{"formula": "corundum-type indium sesquioxide", "case": "+1% isotropic strain within the (11-20) plane", "xc": "DFT (PBEsol)", "E_strain [meV/atom]": 1.751, "average of the two in-plane principal stresses (tension taken as positive) [GPa]": 2.277}
{"formula": "tetradymite-type Sb2SeTe2", "case": "uniaxial strain ε = +1.5% along [11-20]", "xc": "PET-MAD-S 1.6+D3(BJ) (machine-learned potential)", "remark": "without LO-TO splitting", "ω_max(Γ) [cm-1]": 182, "measured": "unstrained Sb2SeTe2 (rhombohedral tetradymite-type, R-3m): highest zone-centre phonon = 168 cm⁻¹ (300 K, polarised micro-Raman)"}
{"formula": "ordered Ba0.5Ca0.5Sb2", "sg": "Pm", "xc": "PW91", "remark": "doubtful: it includes the strain energy of another functional's geometry", "ΔH_f [eV per atom]": -0.7}
{"formula": "Cu4ClI3", "sg": "Cm", "case": "at 2 GPa", "xc": "GFN1-xTB (tight binding)", "V/N [Å3/atom]": 27}
{"formula": "Ga3Al3N5As", "sg": "Cm", "case": "+2% isotropic strain within the (001) plane", "xc": "MACE-MPA-0 (machine-learned potential)", "V/N [Å3/atom]": 13}
{"formula": "MoSe2", "case": "sheet, on the lattice of MoS2", "xc": "MS2", "electron affinity χ [eV]": 3.8}
{"formula": "Sr2Hg4CdSn", "sg": "R-3m", "xc": "PET-OMAD-S (machine-learned potential)", "elastic stiffness constant C44 [GPa]": 8.10}
{"formula": "HfTiGe2Si2", "sg": "F222", "xc": "PET-OMat-S (machine-learned potential)", "V/N [Å3/atom]": 16}
{"formula": "MgSn7O8", "sg": "R3m", "xc": "DFT (PBE)", "density [g/cm3]": 4.984, "mean nearest-neighbour distance [Å]": 2.175, "cell parameter a [Å]": 3.356, "average distance from the Sn site to its 4 nearest neighbors [Å]": 2.495}
{"formula": "Sc2O3", "sg": "R-3c", "case": "-2% uniaxial strain along [1-100]", "xc": "rigid-ion Morse (force field)", "V/N [Å3/atom]": 12, "measured": "unstrained Sc2O3 (Ia-3): volume = 11.96 Å³/atom (diffraction)"}
{"formula": "Ga3AlP2As2", "sg": "Pm", "xc": "HSE06@PBE", "calculated energy gap [eV]": 1.9}
{"formula": "Au2GaBSi2", "sg": "P-6m2", "xc": "PET-OMAD-S (machine-learned potential)", "V/N [Å3/atom]": 16}